formula & space group & case & functional & remark & result & expt. \\
\hline
Sn29Si31Bi10 & P3 & no spin & r²SCAN & - & ρ$_{calc}$ 5.20 g cm⁻³; cohesive energy 3.69 eV per atom & - \\
Co2B2O3Se3 & P1 & - & r²SCAN+rVV10 & the magnetic order is undecided & maximum on-site magnetic moment 0.45 μ_B; saturation magnetization 0.02 T; absolute DOS spin polarization at E$_F$ 8 %; energy of the lowest non-ferromagnetic order relative to the ferromagnetic state -3 meV per magnetic atom & - \\
LiHg$_2$InS$_4$ (lithium mercury indium sulfide) & #82 & (110)-oriented surface & r²SCAN+rVV10 & - & surface energy 0.6 J m-2 & - \\
zincblende CdO & - & - & r²SCAN+rVV10 & - & average volume per atom 16 Å3/atom & CdO (Fm-3m): volume = 12.95 Å³/atom (diffraction) \\
Na2LiMnH6 & Fm-3m & - & r²SCAN & - & average volume per atom 9 Å3/atom & - \\
NiTeSe5 & P1 & - & r²SCAN+rVV10 & - & calculated E$_g$^dir 0.31 eV & - \\
HfCr$_6$Te (hafnium chromium telluride) & #123 & double counting: fixed, bands: r2scan, kelvin: 600 & r²SCAN+DMFT at 600 K with a fixed double counting & - & magnetic-ion character at the poorer band edge in DMFT, set to 0 if gapless or if a wide band determines the gap 0.00 %; DMFT average long-lived local moment per Cr atom 0.38 μ_B & - \\
CuFeInO$_4$ (copper iron indium oxide) & #10 & - & r²SCAN+U+rVV10 & - & ρ$_{calc}$ 6.11 g cm⁻³; E$_{hull}$ (compound itself excluded from the hull) 49 meV per atom & - \\
Fe$_{21}$Al$_2$B$_6$ (iron aluminum boride) & #225 & - & r²SCAN & - & average volume per atom 10 Å3/atom & - \\
Ga$_2$NbO$_5$ (gallium niobium oxide) & #9 & - & HSE & - & magnetic moment 0.0 Bohr magnetons per atom & - \\
Ca$_3$TbAlTi$_3$O$_{12}$ & #206 & - & B3LYP & - & average volume per atom 13 Å3/atom & - \\
HfTiCr$_3$As$_5$ (hafnium titanium chromium arsenide) & #160 & - & r²SCAN & - & average volume per atom 18 Å3/atom & - \\
CuMgMnGaO$_4$ & #82 & - & r²SCAN+U & - & shear modulus G 34 GPa; Young's modulus E 93 GPa & - \\
BeGaSiP$_3$ & #160 & - & r²SCAN+rVV10 & - & average volume per atom 18 Å3/atom & - \\
V-Mn-Fe compound V$_4$MnFe$_2$ & #139 & - & r²SCAN & - & maximum on-site magnetic moment 2.77 μ_B; saturation magnetization 0.00 T; absolute DOS spin polarization at E$_F$ 0.00 % & - \\
Li$_7$CdMn$_6$S$_7$Br$_7$ & #146 & - & r²SCAN+U+rVV10 & - & average volume per atom 23 Å3/atom & - \\
CaBi$_2$SiO$_6$ & #2 & - & r²SCAN & - & formation energy -2.3 eV per atom & - \\
AlF$_3$ (aluminum fluoride) & #146 & - & r²SCAN & - & magnetic moment 0.0 Bohr magnetons per atom & - \\
KBa2RuNb2O9 & P2/m & - & r²SCAN & - & ρ$_{calc}$ 6.25 g cm⁻³; cohesive energy 6.01 eV per atom; density of states at the Fermi level 0.101 per eV per atom & - \\
Cs$_4$CuGaTe$_4$ (cesium copper gallium telluride) & #111 & - & r²SCAN+rVV10 & - & magnetic moment 0.0 Bohr magnetons per atom & - \\
Gd$_2$MoO$_5$ (gadolinium molybdenum oxide) & #12 & - & r²SCAN & - & ρ$_{calc}$ 7.45 g cm⁻³; E$_{hull}$ (compound itself excluded from the hull) 22 meV per atom; cohesive energy 6.65 eV per atom & - \\
BiPaO$_4$ (bismuth protactinium oxide) & #166 & (01$\bar{1}$2)-oriented surface & r²SCAN & - & ionization potential 6.4 eV & - \\
MnSnVO$_6$ (manganese tin vanadium oxide) & #13 & - & r²SCAN+U & the magnetic order is undecided & maximum on-site magnetic moment 4.00 μ_B; saturation magnetization 0.49 T; energy of the lowest non-ferromagnetic order relative to the ferromagnetic state 0.0 meV per magnetic atom & - \\
ZrV$_2$O$_5$ (zirconium vanadium oxide) & #14 & - & HSE & - & formation energy -3.1 eV per atom & - \\
Sc2Re & Cmcm & - & r²SCAN & the magnetic order is undecided & maximum on-site magnetic moment 0.17 μ_B; saturation magnetization 0.00 T; absolute DOS spin polarization at E$_F$ 0.00 %; energy of the lowest non-ferromagnetic order relative to the ferromagnetic state -1 meV per magnetic atom & - \\
V3Re4Mn & Im-3m & double counting: fixed, bands: r2scan, kelvin: 600 & r²SCAN+DMFT at 600 K with a fixed double counting & - & magnetic-ion character at the poorer band edge in DMFT, set to 0 if gapless or if a wide band determines the gap 0.00 % & - \\
La$_6$VN (lanthanum vanadium nitride) & #107 & - & r²SCAN & - & calculated E$_{gap}$ 0.0 eV & - \\
Ba$_2$ThZr$_4$N$_8$ (barium thorium zirconium nitride) & #139 & - & r²SCAN & - & ρ$_{calc}$ 6.80 g cm⁻³; E$_{hull}$ (compound itself excluded from the hull) -44 meV per atom; cohesive energy 6.46 eV per atom & - \\
Mg$_3$O$_2$Se & #139 & - & r²SCAN+rVV10 & - & magnetic moment 0.0 Bohr magnetons per atom & - \\
Bi$_6$Fe$_4$O$_{15}$ (bismuth iron oxide) & #1 & - & r²SCAN+U & - & magnetic moment 0.0 Bohr magnetons per atom & - \\
Cu$_2$GeTeSe$_2$ (010) surface & #44 & - & r²SCAN & - & surface energy 0.3 J m-2 & - \\
Co-Sn compound Co$_3$Sn$_2$ & #62 & - & r²SCAN & - & ρ$_{calc}$ 8.99 g cm⁻³; E$_{hull}$ (compound itself excluded from the hull) 97 meV per atom; cohesive energy 4.04 eV per atom; density of states at the Fermi level 0.63 per eV per atom & - \\